copper calcium oxide Cu2CaO2 (space group I41/amd, tetragonal) by SCAN (remark: doubtful: it includes the strain energy of another functional's geometry) => formation energy -1.58 eV per atom
intermetallic Co5Pd3 (space group P-6m2, hexagonal), +1% uniaxial deformation along [0001], cell otherwise fixed by GGA-PBE => average nearest-neighbor distance 2.536 Å, minimum distance from Co to its nearest neighbors 2.470 Å, maximum first-shell bond length around cobalt 2.639 Å
hafnium titanium oxide HfTi3O8 (space group Cm, monoclinic), (001)-plane biaxial strain: -3.6% by GFN1-xTB (tight binding) => calculated E_g 1.99 eV
silicon dioxide (SiO2) (space group C2/c, monoclinic) by GGA-PBEsol => calculated smallest direct gap 5.686 eV; vs experimental value: SiO2 (P42/mnm): optical gap = 8.75 eV (single crystal, 290 K, optical absorption threshold)
Bi4 S3 Te3 (space group R3m, rhombohedral), (001)-plane biaxial strain: +3% by PBE+D3(BJ) => E(ε) − E(0) 12.41 meV per atom, mean in-plane stress (negative in compression) 2.208 GPa
hcp potassium metal by GGA-PBEsol => density of states N(E) averaged over approximately E_F ± 0.2 eV 0.745 states/eV per atom
copper bismuth sulfide CuBiS2 (space group Amm2, orthorhombic) by GGA-PBEsol => volume per atom 19.6 Å3/atom; vs experimental value: CuBiS2 (Pnma): volume = 21.81 Å³/atom (diffraction)
gallium(II) sulfide (GaS) (space group R-3m, rhombohedral) by LDA (remark: doubtful: it includes the strain energy of another functional's geometry) => E − E(P63/mmc) 6.44 meV per atom
copper gallium selenide (CuGaSe2) (space group P-4m2, tetragonal) by GGA-PBE => volume per atom 23.4 Å3/atom; vs experimental value: CuGaSe2 (I-42d): volume = 21.76 Å³/atom (293 K, diffraction)
indium monosulfide (InS) (space group C2/m, monoclinic) by PBE0 => calculated smallest direct gap 2.750 eV; vs experimental value: InS (orthorhombic, Pnnm): smallest direct gap = 2.58 eV (single crystal, 10 K, optical absorption)
Ge3 Si5 Sn4 (space group Cm, monoclinic) by PET-OMAD-S (machine-learned potential) => volume per atom 27.4 Å3/atom
Ga2 O5 Si1 (space group Pnma, orthorhombic) by GFN1-xTB (tight binding) => volume per atom 12.2 Å3/atom
carbon (C), two-dimensional (2D) nanosheet, in-plane uniaxial ε = +2.25%, ⊥ shortest lattice translation by LDA => E(ε) − E(0) 12.62 meV per atom, 2D uniaxial stress σ (positive in tension) 7.647 N/m
Rb4Cr5O12 (space group P1) by PBE+U => max. atomic spin moment m_s 2.960 μ_B
sodium hafnium vanadium oxide Na2HfVO4 (space group P4/mmm, tetragonal) by LAK => magnetic moment per atom 0.31 μB per atom
hexagonal tungsten carbide (space group P-6m2, hexagonal), cell parameters taken from WN by GGA-PBEsol => density of states N(E) averaged over approximately E_F ± 0.2 eV 0.130 states/eV per atom